DFT-PBEsol predicts that PbTh (R-3m) has a bulk elastic modulus of 69 GPa.
DFT-PBE predicts that Cu2ZnZrS4 (I-4) has a bulk elastic modulus of 72 GPa.
AM05 gives GeHfO4 (I-4m2) a bulk elastic modulus of 189 GPa. Experiment gives GeHfO4 (I41/a) a bulk modulus of 242 GPa (high-pressure angle-dispersive powder X-ray diffraction).
DFT-PBEsol gives B2 MnNi a bulk elastic modulus of 177 GPa.
CHGNet 0.3.0 (machine-learned potential) gives fcc Ir (Fm-3m) a bulk elastic modulus of 351 GPa. Measurements on Ir (Fm-3m) find a bulk modulus of 355 GPa (fcc).
DFT-PBE predicts that GaP (P63mc) (on the lattice of InP) has a bulk elastic modulus of 19 GPa. When unstrained GaP (F-43m) is measured, the bulk modulus is 88 GPa (293 K).
DFT-PBEsol gives CdRbSb (P4/nmm) a bulk elastic modulus of 23 GPa.
DFT-PBE gives ordered Al0.5Ga0.5N (R3m) a bulk elastic modulus of 182 GPa.
CHGNet 0.3.0 (machine-learned potential) gives O8Ta3V (P2/m) a bulk elastic modulus of 141 GPa.
DFT-r2SCAN gives vacancy-ordered double perovskite I6PdRb2 a bulk elastic modulus of 12 GPa.
PET-OMat-S (machine-learned potential) predicts that Cr3NPd (Pm-3m) has a bulk elastic modulus of 151 GPa.
PET-OMat-S+D3(BJ) (machine-learned potential) gives Al2SeS (R3m) a bulk elastic modulus of 32 GPa.
PET-MAD-S 1.6 (machine-learned potential) predicts that ordered HgS0.25Se0.75 (Cm) has a bulk elastic modulus of 48 GPa.
PET-OMat-S (machine-learned potential) predicts that GaIn7NSb7 (Cm) has a bulk elastic modulus of 38 GPa.
MACE-MPA-0 (machine-learned potential) gives ordered Sn0.625Si0.375 (P-43m) (on the lattice of Sn5Ge3) a bulk elastic modulus of 41 GPa.
PET-OMat-S (machine-learned potential) gives ZrIr4Hg (F-43m) a bulk elastic modulus of 223 GPa.
MACE-MPA-0+D3(BJ) (machine-learned potential) gives PtS2 (P-3m1) (remark: doubtful: it relaxed to a cell whose proportions differ from the given one's by over 8%) a bulk elastic modulus of 51 GPa.
MACE-MPA-0 (machine-learned potential) gives Hf3ZrN4 (C2/m) a bulk elastic modulus of 271 GPa.
PET-OMat-S (machine-learned potential) predicts that AlNb6Pt (Pm-3) has a bulk elastic modulus of 161 GPa.
MACE-MPA-0 (machine-learned potential) predicts that Bi2NiRu (P-3m1) has a bulk elastic modulus of 97 GPa.
DFT-PBEsol gives Ag5Li3O4 (C2/m) a bulk elastic modulus of 54 GPa.
SevenNet-l3i5 (machine-learned potential) predicts that NbO6Sr2Ti (P4/mmm) has a bulk elastic modulus of 164 GPa.
MACE-MPA-0 (machine-learned potential) predicts that Ba2RuTaO6 (Fm-3m) has a bulk elastic modulus of 162 GPa.
DFT (LDA) predicts that BiSbTe3 (R3m) has a bulk elastic modulus of 42 GPa.
PET-OMat-S (machine-learned potential) predicts that La2FeO4 (I4/mmm) has a bulk elastic modulus of 117 GPa.
MACE-MPA-0 (machine-learned potential) predicts that Al4Pd4SrZr (P4mm) has a bulk elastic modulus of 92 GPa.
PET-MAD-S 1.6 (machine-learned potential) predicts that SrCaPBr (P4/mmm) has a bulk elastic modulus of 42 GPa.
PET-OMat-S (machine-learned potential) predicts that Co9Mn5 (P3m1) has a bulk elastic modulus of 71 GPa.
DFT (LDA) gives GeRu (Pm-3m) a bulk elastic modulus of 250 GPa.
PW91 gives zinc-blende ZnS (F-43m) a bulk elastic modulus of 71 GPa. As measured, it has a bulk modulus of 77 GPa (zincblende, low-temperature limit).
DFT-PBE gives wurtzite AsGa a bulk elastic modulus of 61 GPa. Experimentally, AsGa (F-43m) has a bulk modulus of 74.8 GPa.
rigid-ion Morse (force field) gives Mg2ScAl3O8 (R-3m) a bulk elastic modulus of 195 GPa.